compound  symmetry  system  functional  remark  result  measured
rock-salt calcium monoselenide  Fm-3m  -  GW (G₀W₀@PBE)  -  theoretical smallest direct gap 4.628 eV  smallest direct gap = 4.9 eV
cubic Ba3MgS4  Pm-3m  -  DFT (PBEsol)  -  density 4.026 g/cm³; mean distance to the nearest neighbour 3.076 Å; lattice constant a 6.152 Å; mean distance from Mg to its 6 nearest neighbours 3.076 Å; mean distance from Ba to its 6 nearest neighbours 3.076 Å  -
2H-zinc monosulfide  -  started as wurtzite  DFT (PBEsol)  -  shear modulus (Hill average) 33.78 GPa; Young's modulus (Hill average) 88.66 GPa; energy relative to the zinc blende structure 2.74 meV/atom; Poisson's ratio (Hill average) 0.312; longitudinal speed of sound in a polycrystal 5.426 km/s  shear modulus = 33.3 GPa (single crystal), Young's modulus = 87.3 GPa (single crystal), Poisson's ratio = 0.31 (single crystal); ZnS (F-43m): longitudinal speed of sound = 5.4 km/s (from the elastic moduli and density)
antiperovskite NSbSr3  -  -  DFT (PBEsol)  -  bulk modulus 50 GPa  -
tetragonal magnesium germanium diarsenide  I-42d  -  PET-OMAD-S (machine-learned potential)  -  shear modulus (Hill average) 24.56 GPa; Young's modulus (Hill average) 64.14 GPa; elastic constant C11 82.32 GPa; elastic constant C12 45.52 GPa; elastic constant C13 43.43 GPa; elastic constant C33 68.18 GPa  -
C15 W2Zr  -  -  EAM (force field)  -  volume 18.5 Å³/atom  volume = 18.51 Å³/atom (diffraction)
trigonal Be2MgN2  P-3m1  -  DFT (PBEsol)  without LO-TO splitting  top optical phonon 795 cm-1  -
SnPb3O8  Immm  -  DFT (PBEsol)  -  mean distance from Sn to its 6 nearest neighbours 2.089 Å  -
tetragonal AlGa3P4  I-42m  -  GFN1-xTB (tight binding)  -  volume 22.2 Å³/atom  -
cubic AuMo3  Fm-3m  -  EAM (force field)  doubtful: the cell and its end members may not have kept one structure  energy of mixing from Mo and Au in the Im-3m structure 215.0 meV/atom  -
rhombohedral BaHgO2  R-3m  -0.5% biaxial strain in the (0001) plane  DFT (r2SCAN)  -  volume 23.8 Å³/atom  unstrained BaHgO2 (P6322): volume = 20.59 Å³/atom (diffraction)
α′-Ag3In  Pm-3m  -1% biaxial strain in the (001) plane  DFT (PBEsol)  -  mean Fermi velocity 11.94 10⁵ m/s; Drude plasma energy (mean over directions) 8.455 eV; Drude plasma energy (in the basal plane) 8.486 eV; Drude plasma energy (along c) 8.393 eV; resistivity times mean free path, ρλ (mean over directions) 9.035 10⁻¹⁶ Ω m²; resistivity times mean free path, ρλ (in the basal plane) 8.934 10⁻¹⁶ Ω m²  -
tetragonal GaInN2  P-4m2  +1.2% uniaxial strain along [001]  GFN1-xTB (tight binding)  -  energy relative to the unstrained cell 0.451 meV/atom; uniaxial stress, positive in tension 0.822 GPa  -
B1 common salt  -  -0.75% biaxial strain in the (001) plane  DFT (r2SCAN)  -  energy relative to the unstrained cell 1.025 meV/atom; mean in-plane stress, positive in tension -0.554 GPa  -
half-Heusler AuBiCa  -  -  DFT (LDA)  -  energy of formation -0.79 eV/atom  -
hexagonal CdGeSc  P63mc  -  DFT (r2SCAN)  -  density 6.472 g/cm³; mean distance to the nearest neighbour 2.796 Å; lattice constant a 4.583 Å; lattice constant c 6.489 Å; mean distance from the Cd site to its 7 nearest neighbours 2.906 Å  -
orthorhombic osmium diboride  Pmmn  +2.4% biaxial strain in the (010) plane, other dimensions held  MACE-MPA-0 (machine-learned potential)  -  energy relative to the unstrained cell 22.41 meV/atom; mean in-plane stress, positive in tension 15.44 GPa  -
fluorite-type strontium dichloride  Fm-3m  +1% biaxial strain in the (001) plane  DFT (LDA)  without LO-TO splitting  top optical phonon 196 cm-1  -
Hf2Ge  I4/mcm  -  DFT (PBEsol)  -  energy of formation -0.72 eV/atom  -
TaW3  Pm-3m  on the lattice of TaCo3  DFT (PBEsol)  -  lowest optical phonon at the zone centre (negative if imaginary) 201.4 cm⁻¹  -
cubic dirubidium sulfide  -  at 6 GPa  DFT (PBEsol)  -  volume 30.5 Å³/atom  Rb2S (Fm-3m) at ambient pressure: volume = 37.31 Å³/atom (diffraction)
zinc-blende cadmium(II) telluride  F-43m  -  DFT (PBE)  -  theoretical smallest direct gap 0.563 eV  band gap = 1.56 eV (0 K)
tetragonal potassium acid fluoride  -  -  revPBE  -  theoretical band gap 6.94 eV  -
rutile SnO2  P42/mnm  -1% biaxial strain in the (001) plane  DFT (PBEsol)  -  strain normal to the (001) plane 0.737 %  -